Computed values

MgHg5ZnTe7 (R3m) by r²SCAN => crystallographic density D$_x$ 6.878 g/cm^3, average nearest-neighbor distance ⟨d$_{NN}$⟩ 2.793 angstrom, lattice parameter a 4.595 angstrom, avg. NN distance at the Hg site (4 neighbors) 2.834 angstrom
BaLa$_2$Se$_3$ (P$\bar{3}$m1) by r²SCAN (remark: without LO-TO splitting) => highest optical phonon frequency at Γ 178 cm⁻¹
Ge2SiC (P-4m2) by r²SCAN => volume 16.4 Å3/atom
α-cristobalite GeO2 (P41212), +3% biaxial strain in the (110) plane, other dimensions held by r²SCAN => softest optical mode frequency at q = 0 (negative if unstable) 65.36 cm⁻¹, direction-averaged optical dielectric constant 2.687, orientationally averaged refractive index in the long-wavelength limit 1.639 [lab value: unstrained GeO2 (P42/mnm): electronic permittivity = 4.4 (along c); unstrained GeO2 (quartz, P3121): refractive index = 1.735]
Ca$_2$La$_4$Sn$_2$PN (I4/mmm) by WC => heat of formation -1.00 eV atom⁻¹
Co5Al4Ge (P4/mmm), +1% uniaxial strain along [001] by r²SCAN => volume 11.5 Å3/atom
In5NP2As2 (R3m), at 4 GPa by r2SCAN+D3(BJ)-ATM => volume 23.2 Å3/atom
B1 CrC by GGA-PBEsol => total magnetic moment per atom 0.35 μB/atom
Th$_3$Te$_3$H$_3$IBr$_2$ (Cm), in the unit cell of Th$_3$Se$_3$H$_3$IBr$_2$ by MS0 => calculated minimum direct band gap 2.195 eV
LaGa$_2$AlSb$_4$ (C2/m) by GGA-PBEsol => DOS near E$_F$ (about ±0.2 eV) 0.533 states/eV per atom
Sn$_2$TiSe$_4$Te$_2$ (C2/m), external pressure of 1.5 GPa by optB86b-vdW => DOS near E$_F$ (about ±0.2 eV) 0.398 states/eV per atom
Cd$_2$HgSeTe$_2$ (P3m1) by GGA-PBEsol => heat of formation -0.34 eV atom⁻¹
FrPtF$_6$ (R$\bar{3}$m), (0001) in-plane biaxial strain of +2% by GGA-PBEsol => softest optical mode frequency at q = 0 (negative if unstable) 34.40 cm⁻¹
ScCo2Sn (Fm-3m) by PET-OMat-S (machine-learned potential) => softest optical mode frequency at q = 0 (negative if unstable) 183.2 cm⁻¹
CsIrTe$_2$ (R$\bar{3}$m), ε_[0001] = +0.75%, uniaxial by r2SCAN+D3(BJ)-ATM (remark: doubtful) => direction-averaged optical dielectric constant 10.81, orientationally averaged refractive index in the long-wavelength limit 3.289
ScAl$_2$N$_3$ (I$\bar{4}$m2), ε_[001] = +2%, uniaxial by BEEF-vdW => volume 12.0 Å3/atom
Rb$_2$AuH (R$\bar{3}$m) by GGA-PBEsol (remark: without LO-TO splitting) => highest optical phonon frequency at Γ 519 cm⁻¹
Al$_4$PAs$_3$ (P$\bar{4}$m2), (001) in-plane biaxial strain of +1% by PBEsol+D3(BJ) => strain energy E$_s$ 1.469 meV atom⁻¹, average in-plane normal stress (+ tensile, − compressive) 1.088 GPa
Sc$_2$S$_3$ (R$\bar{3}$) by GGA-PBEsol => volume 21.1 Å3/atom
VRu2Si (P4/mmm) by r²SCAN => bulk elastic modulus 280 GPa
VReP2 (P-3m1) by GGA-PBEsol => softest optical mode frequency at q = 0 (negative if unstable) 176.2 cm⁻¹
AlB2-type MgB2 (P6/mmm) by mBEEF => volume 9.4 Å3/atom [lab value: volume = 9.68 Å³/atom (diffraction)]
AlGa$_3$GeSb$_2$Te (Cm) by MACE-MPA-0 (machine-learned potential) => transverse wave speed c$_T$ in a polycrystalline solid 2.189 km s⁻¹, elastic Debye temperature θ$_D$ 237.7 K
Ti$_2$SSe$_3$ (Pm), ε_[100] = +3%, uniaxial by LDA (VWN) => calculated energy gap 0.00 eV
Sc4Nb3Se (Cmmm) by HISS => volume 21.1 Å3/atom
Li2CdGeSe2Te2 (Fmm2), +2% biaxial strain in the (010) plane by LDA => calculated minimum direct band gap 0.432 eV
Ti$_2$ZnN MAX phase, (0001) in-plane biaxial strain of +2% by LDA => softest optical mode frequency at q = 0 (negative if unstable) 90.65 cm⁻¹
CrMo$_2$Fe$_6$Si$_3$ (Immm) by vdW-DF-cx => DOS near E$_F$ (about ±0.4 eV) 0.920 states/eV per atom, spin polarisation near the Fermi level 68.00 %, maximum site-projected spin moment 1.463 μ_B
ZrGaSe (P4/nmm) by GGA-PBEsol => heat of formation -1.02 eV atom⁻¹
ScAl3N4 (Amm2), +2% biaxial strain in the (010) plane, other dimensions held by G0W0+BSE => n$_{BSE}$(589 nm) 2.353
Na$_2$CdSnS$_4$ (I$\bar{4}$) by r²SCAN => direction-averaged optical dielectric constant 4.150, orientationally averaged refractive index in the long-wavelength limit 2.037, signed birefringence (n$_ε$ − n$_ω$) 0.033
Na3As-type Na$_3$P by GGA-PBEsol => elastic Debye temperature θ$_D$ 339.1 K